Calculated properties

Formula, Space group, Case, Theory, Remark, Mean atomic volume [Å3/atom], measured
Mn6InGa3Al2, "Cm, No. 8", -, SevenNet-l3i5 (machine-learned potential), -, 14.0, -
Ba2Pt2Au2BiAsP2, "P4mm, No. 99", -, SOGGA11, -, 22.2, -
PdCu2Al3, "P4/mmm, No. 123", biaxially strained by +1.6% in the (001) plane, EAM (force field), doubtful: it relaxed to a cell whose proportions differ from the given one's by over 8%, 15.5, -
Cs2PtCl4IBr, "I4mm, No. 107", -, PBEsol, -, 31.7, -
Hf4RuAg3, "P4/mmm, No. 123", -, vdW-DF2, -, 20.5, -
Heusler FeCo2Ga, -, biaxially strained by +0.8% in the (001) plane, PBEsol, -, 11.2, unstrained FeCo2Ga (Fm-3m): volume = 11.80 Å³/atom (diffraction)
CSe2 (carbon diselenide), "Cmce, No. 64", P = 0.5 GPa, LDA, doubtful: it relaxed to a cell whose proportions differ from the given one's by over 8%, 23.8, -
Zr2TiS6, "P-31m, No. 162", "P-31m chemical order, 67% hetero-pairs", rev-vdW-DF2, -, 21.2, -
NaAlSiO4, "C2, No. 5", -, r²SCAN, -, 13.3, "NaAlSiO4 (P32): volume = 13.44 Å³/atom (300 K, diffraction)"
Ga4BP5, "R3m, No. 160", P = 9 GPa, PBEsol, -, 16.9, -
Hf2VS4Te2, "Cm, No. 8", -, r2SCAN+D3(BJ), -, 25.0, -
BiSeI, P21/m, +0.5% biaxial strain in the (100) plane, rev-vdW-DF2, -, 35.8, "unstrained BiSeI (Pnma): volume = 32.34 Å³/atom (293 K, diffraction)"